Calculations on FeCo<sub>2</sub>NiPd (space group P-1) (ordered, space group P-1, 80% unlike pairs) with WC yield a net spin moment of 1.40 μB per atom.
Calculations on YTiTa<sub>2</sub>O<sub>8</sub> (space group P2) with HSEsol yield a net spin moment of 0.08 μB per atom.
With MS1, we obtain for MnAl (space group Pm-3m) a net spin moment of 1.56 μB per atom.
Calculations on CaTiF<sub>5</sub> (space group C2/c) with PBEsol+SOC yield a net spin moment of 0.14 μB per atom.
Calculations on Co<sub>6</sub>AlGa (space group P4/mmm) (+1.5% biaxial (110) strain at constant perpendicular cell length) with DFT-r2SCAN yield a net spin moment of 1.20 μB per atom.
With LDA+U, we obtain for KMnVF<sub>6</sub> (space group P312) (-3% biaxial (0001) strain at constant perpendicular cell length) a net spin moment of 0.78 μB per atom.
Calculations on URhSn (space group P-62m) with DFT-PBEsol yield a net spin moment of 0.70 μB per atom.
With DFT-r2SCAN, we obtain for PtV<sub>2</sub>Ge<sub>4</sub> (space group R-3m) (fixed PtNi<sub>2</sub>Ge<sub>4</sub> cell) a net spin moment of 0.62 μB per atom.
With PBEsol+U+SOC, we obtain for DyCuNiGe<sub>2</sub> (space group I-4m2) a net spin moment of 1.00 μB per atom.
With DFT-r2SCAN, we obtain for NpGa<sub>3</sub> (space group P4/mmm) (uniaxial [110] strain of +2.25%) (remark: not the ground state) a net spin moment of 0.00 μB per atom.
With DFT-PBEsol, we obtain for Fe<sub>7</sub>Cr<sub>6</sub> (space group R-3m) (remark: doubtful) a net spin moment of 0.24 μB per atom.
Calculations on Y<sub>2</sub>MnZrS<sub>6</sub> (space group R3) with TM yield a net spin moment of 0.50 μB per atom.
With DFT-HSE06, we obtain for Y<sub>2</sub>NiO<sub>4</sub> (space group I4/mmm) a net spin moment of 0.00 μB per atom.
With DFT-r2SCAN, we obtain for Y<sub>2</sub>MnPd<sub>4</sub>As<sub>3</sub> (space group P-4m2) a net spin moment of 0.45 μB per atom.
Calculations on Fe<sub>4</sub>Pt<sub>6</sub>CoNi (space group P4/mmm) with DFT-PBEsol yield a net spin moment of 1.32 μB per atom.
Calculations on BaMn<sub>2</sub>Ge<sub>2</sub> (space group I4/mmm) (in the ferromagnetic phase) with DFT-PBEsol yield a net spin moment of 0.84 μB per atom.
Calculations on Chevrel-phase NpMo<sub>6</sub>Se<sub>8</sub> (space group R-3) (+1.5% (0001) biaxial strain) with DFT-HSE06 yield a net spin moment of 0.20 μB per atom.
With DFT-PBEsol, we obtain for Cr<sub>2</sub>Rh<sub>5</sub>Pt (space group I4/mmm) a net spin moment of 0.35 μB per atom.
Experimentally, unstrained CoPd (alloy, Fm-3m) has a saturation moment per atom of 1.165 μB (magnetic induction). With rMS-RPBEl, we obtain for CoPd (space group Pmma) (+3% biaxial strain in the (001) plane) a net spin moment of 1.16 μB per atom.
Calculations on Fe<sub>6</sub>BSi<sub>2</sub> (space group P-62m) (+3% biaxial (0001) strain at constant perpendicular cell length) with DFT-PBEsol yield a net spin moment of 1.37 μB per atom.
With DFT-PBEsol, we obtain for MnFe<sub>3</sub>Si<sub>4</sub> (space group R3) (+0.8% (0001) biaxial strain) (remark: doubtful: the smearing may have much effect on the result) a net spin moment of 0.12 μB per atom.
With AM05, we obtain for Yb2NiPdSb2 (space group P-4m2) (on the lattice of Yb2PdPtSb2) (remark: 4f moments left out) a net spin moment of 0.00 μB per atom.
With DFT-r2SCAN, we obtain for CeFe₂Zn₃ (space group P6/mmm) (remark: doubtful) a net spin moment of 0.00 μB per atom.
With WC, we obtain for TiCoPtAl (space group F-43m) a net spin moment of 0.36 μB per atom.